DFT results

rutile TiO2 [P42/mnm], at 2.5 GPa
functional: GFN1-xTB (tight binding)
volume per atom: 9.1 Å³/atom
experiment: TiO2 (P42/mnm) at ambient pressure: volume 10.41 Å³/atom (diffraction)

Na$_{2}$NbO$_{6}$Ta [C2]
functional: PBE
formation energy per atom: -2.57 eV per atom

rhombohedral potassium metaniobate [R3m], (0001) biaxial strain, ε = +0.8%
functional: HSE06@PBE
calculated lowest direct bandgap: 5.289 eV

La$_{2}$NiO$_{6}$Zn [R$\bar{3}$], -1.5% uniaxial strain parallel to [0001]
functional: PBEsol
average lateral strain: 0.486 %